DFT results

LaYFe2Rh2GeSi3 [P4mm] by linear response in PBEsol -> EPC constant λ 0.21
orthorhombic CoP by linear response in PBEsol -> EPC constant λ 0.29
TiV2C3 [C2/m] by linear response in PBEsol -> EPC constant λ 0.60
ThCoSn [P-62m] by linear response in PBEsol -> EPC constant λ 0.17
Ru7B3 [P63mc] by linear response in PBEsol -> EPC constant λ 1.03 [measured: electron–phonon coupling constant 0.48 (hexagonal Ru7B3, ceramic, by McMillan's formula, specific heat and Tc)]
CuBi [Pmma] by linear response in PBEsol -> EPC constant λ 0.57